{"compound": "cubic Na3CrF6", "space_group": "Ia-3, cubic", "expt.": "Na3CrF6 (P21/c): volume 12.39 Å³/atom (diffraction)", "method": "HSE06", "volume [Å³ per atom]": 13}
{"compound": "hexagonal SrC6H", "space_group": "P-6m2, hexagonal", "method": "phonons alone in r2SCAN, at 300 K", "mean free path of electrons at 300 K in r2SCAN [nm]": 16.5}
{"compound": "o-MoRuP", "method": "r²SCAN", "magnetic moment [μB per atom]": 0.0}
{"compound": "rhombohedral ordered ZnGa0.5Al0.5", "space_group": "R-3m, rhombohedral", "method": "r2SCAN+rVV10", "energy above competing phases [meV/atom]": 49, "states at Fermi level [per eV per atom]": 0.32}
{"compound": "monoclinic ordered Zr0.75Ti0.25O2", "space_group": "P21, monoclinic", "method": "r2SCAN+rVV10", "volume [Å³ per atom]": 11}
{"compound": "triclinic Be3SiO5", "space_group": "P-1, triclinic", "method": "r²SCAN", "calculated band gap [eV]": 6.4}
{"compound": "AgCu2Sc3Se6", "space_group": "P31m", "system": "temperature: 900, bands: hse06, carriers: holes, doping: 19", "method": "AMSET without the carriers' screening of phonons (r2SCAN's bands fitted to HSE06's, with spin-orbit coupling)", "mobility of holes at 900 K by AMSET [cm²/(V s)]": 10, "mobility of holes at 900 K by AMSET along the second-best axis [cm²/(V s)]": 8, "share of polar phonons in the pure crystal's scattering of holes at 900 K [%]": 97, "rate at which polar phonons scatter holes in the pure crystal at 900 K [per ps]": 235.6, "mobility with 10¹⁹ holes per cm³ at 900 K by AMSET [cm²/(V s)]": 10, "conductivity with 10¹⁹ holes per cm³ at 900 K by AMSET [S/cm]": 16}
{"compound": "hexagonal V2WC3", "space_group": "P63/mmc, hexagonal", "method": "r²SCAN", "volume [Å³ per atom]": 10}
{"compound": "Hf3GeO8", "space_group": "I-42m", "method": "DD-r2SCANH with spin-orbit coupling", "calculated band gap [eV]": 7.2}
{"compound": "tetragonal HgGa2SiAs4", "space_group": "I-42m, tetragonal", "system": "wavelength: 940, thickness: 600, diameter: 5, bias: 1.2, gap: HSE06, bands: hse06", "method": "HSE06, with r2SCAN's spin-orbit correction", "calculated band gap in the photodiode [eV]": 0.82}
{"compound": "rhombohedral TiNbO2", "space_group": "R-3m, rhombohedral", "method": "Meep, on r2SCAN+U", "wire-grid extinction ratio at 365 nm [dB]": 20.0, "wire-grid transmittance at 365 nm [%]": 63}
{"compound": "Bi2O3", "space_group": "Pbca", "expt.": "Bi2O3 (alpha, monoclinic, P21/c): bulk modulus 85.4 GPa (powder, 300 K, high-pressure synchrotron XRD)", "method": "PBEsol", "bulk modulus [GPa]": 24}